DFT results

- trigonal Bi$_2$Pb$_7$ in #162: r2SCAN D$_{calc}$ 10.98 g/cm³
- monoclinic GaInB$_2$As$_4$ in #8, at a pressure of 2.5 GPa: r2SCAN calculated lowest direct bandgap 0.448 eV
- hexagonal AlGaRh$_2$V$_2$ in #187: HSE06 formation energy from the elements -0.67 eV/atom
- monoclinic Sn$_3$Ca$_2$O$_8$ in #12: RS-DDH calculated lowest direct bandgap 5.446 eV
- tetragonal Ta$_7$BaO$_9$ in #123: OFR2 mean density of states in a window of roughly ±0.4 eV centred on E$_F$ 0.208 states/eV per atom
- monoclinic MgSr$_3$Ba$_4$Ge$_4$ in #6: HSE06 volume per atom 34.7 A^3/atom
- rutile GeO$_2$ in #136, under uniaxial strain of +1% in the [100] direction, other dimensions fixed: PBEsol (remark: without LO-TO splitting) highest phonon wavenumber at q = 0 (without LO–TO splitting) 805 1/cm; vs measured: unstrained GeO2 (rutile-type, P42/mnm): highest zone-centre phonon = 873 cm⁻¹ (300 K, micro-Raman spectroscopy)
- monoclinic W$_3$TaSSe$_7$ in #8: GFN1-xTB (tight binding) mean density of states in a window of roughly ±0.4 eV centred on E$_F$ 0.429 states/eV per atom
- tetragonal USbS in #129: MACE-MPA-0 (machine-learned potential) bulk modulus K 75 GPa
- tetragonal Fe$_2$Zr$_2$GeSb in #122: MACE-MPA-0 (machine-learned potential) Hill-averaged shear modulus G$_H$ 55.93 GPa, VRH Young's modulus 147.0 GPa, stiffness matrix element C11 227.2 GPa, stiffness matrix element C12 86.36 GPa, stiffness matrix element C13 84.85 GPa, stiffness matrix element C33 221.3 GPa
- cubic SnK$_2$F$_6$ in #225: r2SCAN volume per atom 16.5 A^3/atom
- monoclinic SnGeSi$_7$C$_3$ in #8, (001)-plane biaxial strain: -1.5%: r2SCAN length of lattice vector a 13.29 Å, b lattice parameter 3.388 Å, lattice constant c 8.475 Å, D$_{calc}$ 3.808 g/cm³, average nearest-neighbor distance 2.037 Å, d$_{min}$(C–first shell) 1.862 Å